First-principles data

1. K2 O6 Ru1 Ti1 in No. 38: PBEsol calculated bandgap 0.00 eV
2. In2 Pd3 in No. 139: r2SCAN volume per atom 16.9 Å^3/atom
3. titanium orthosilicate in No. 26: MACE-MPA-0+D3(BJ) (machine-learned potential) volume per atom 12.8 Å^3/atom
4. cesium aluminum molybdate in No. 164: LC-ωPBE calculated bandgap 11.30 eV
5. Ag1 Ga2 Li1 Te4 in No. 82, uniaxial strain ∥ [110]: +3.6%, transverse dimensions constant: PBEsol+D3(BJ) calculated Eg (direct) 0.894 eV
6. Ga1 La1 Se2 in No. 166: PET-OMat-S (machine-learned potential) min. optical phonon freq. at Γ (imag. as negative) 47.23 cm⁻¹
7. Ag1 Ga1 Zr4 in No. 97: HSE06 volume per atom 20.8 Å^3/atom
8. In5Ga2P5As2 in R3m, at 1 GPa: HSE06 calculated Eg (direct) 0.972 eV
9. β-mercury sulfide: TM volume per atom 26.0 Å^3/atom; vs experiment: volume 25.05 Å³/atom (diffraction)
10. Al4Se3S3 in Cm: GW (G0W0 from r²SCAN) calculated Eg (direct) 2.787 eV
11. Nb1 Ni1 Ta1 in No. 69: r²SCAN+rVV10 E_f -0.21 eV per atom
12. γ-indium monoselenide, shear strain of +3% between the [1-100] and [0001] directions: PBEsol+D3 min. optical phonon freq. at Γ (imag. as negative) 39.54 cm⁻¹
13. IrCu3 in P63/mmc: HSEsol density of states within about 0.2 eV of the Fermi energy 0.516 states/eV per atom
14. Nb3 Se1 in No. 223: r2SCAN E_f -0.23 eV per atom
15. B2 Ir1 Mn2 in No. 65: PET-OMat-S (machine-learned potential) min. optical phonon freq. at Γ (imag. as negative) 140.1 cm⁻¹
16. ordered Co2Ge0.5Si0.5 in No. 123, at the lattice parameters of Pt4GeSi: PBEsol (remark: without LO-TO splitting) highest Γ-point phonon frequency 286 cm⁻¹
17. La1 Mg4 Zn1 in No. 123: MACE-MPA-0 (machine-learned potential) E_f -0.06 eV per atom
18. Al1 Au1 Ba1 Ge2 in No. 107: MACE-MPA-0 (machine-learned potential) E_f -0.46 eV per atom
19. ordered Zn0.5Cd0.5AlGaO4 in No. 12: r2SCAN volume per atom 10.4 Å^3/atom
20. C1 Sc1 Te1 Y1 in No. 164, at the lattice parameters of YScCSe: PBEsol density of states within about 0.2 eV of the Fermi energy 0.200 states/eV per atom
21. Al1 B1 In1 P3 in No. 8: PET-MAD-S 1.6 (machine-learned potential) GH 56.62 GPa, Young's modulus (Voigt–Reuss–Hill average) 140.9 GPa, Poisson's ratio νH in the Hill approximation 0.244, empirically predicted hardness HV 8.549 GPa, speed of sound (longitudinal, polycrystalline) 6.773 km s⁻¹, transverse sound velocity vt of the polycrystalline aggregate 3.941 km s⁻¹
22. Cd7 S5 Te2 in No. 160: PBEsol min. optical phonon freq. at Γ (imag. as negative) 17.50 cm⁻¹, average κL at room temperature 3.455 W/mK, lattice thermal conductivity perpendicular to the c axis at room temperature 3.921 W/mK, mean phonon thermal conductivity κph at room temperature, excluding phonon-isotope scattering 3.525 W/mK
23. N2 Pb1 Si1 in No. 122, at the lattice parameters of CaSiN2: B3PW91 calculated Eg (direct) 2.004 eV
24. SrNi2Cu3 in P6/mmm: PBEsol elastic stiffness constant C44 64.46 GPa, direction-averaged Drude plasma frequency 4.290 eV, free-carrier plasma energy in the ab plane 4.334 eV, free-carrier plasma energy in the c direction 4.201 eV, orientationally averaged ρλ figure of merit 13.15 10⁻¹⁶ Ω m², (ρλ)_ab 12.56 10⁻¹⁶ Ω m²
25. TaBiO5 in C2/c: vdW-DF effective mass of electrons 1.57 mₑ
26. InScAl3N5 in R3m, +2.4% uniaxial strain along [0001]: r2SCAN unit-cell edge length a 3.227 Å, lattice parameter c 41.18 Å, theoretical density 4.170 g cm⁻³, average nearest-neighbor distance 1.959 Å, shortest Sc–neighbor distance in the first coordination shell 2.039 Å, longest Sc bond length in the first coordination shell 2.172 Å
27. MgAg2SnS4 in P-42m, -1% biaxial strain in the (001) plane: r2SCAN min. optical phonon freq. at Γ (imag. as negative) 30.95 cm⁻¹
28. antimony phosphate in No. 63: PBEsol+D3 (remark: doubtful) orientationally averaged effective hole mass (harmonic average) 0.605 mₑ
29. Lu2BiSbO6 in R3, -1% biaxial strain in the (0001) plane: PBEsol E_strain 1.610 meV atom⁻¹, half-trace of the in-plane stress tensor (compression negative) -1.727 GPa
30. ordered LiZnP0.5Sb0.5 in No. 160: SevenNet-0 (machine-learned potential) K0 41 GPa
31. Cu2 Si1 in No. 189: PET-MAD-S 1.6 (machine-learned potential) elastic stiffness constant C44 20.67 GPa, Poisson's ratio νH in the Hill approximation 0.366, speed of sound (longitudinal, polycrystalline) 4.994 km s⁻¹, transverse sound velocity vt of the polycrystalline aggregate 2.295 km s⁻¹, ΘD (elastic) 336.6 K
32. ScZrP2 in I41/amd: PBEsol elastic stiffness constant C33 300.8 GPa, elastic stiffness constant C44 52.52 GPa, Poisson's ratio νH in the Hill approximation 0.243, speed of sound (longitudinal, polycrystalline) 7.098 km s⁻¹, transverse sound velocity vt of the polycrystalline aggregate 4.134 km s⁻¹, ΘD (elastic) 521.7 K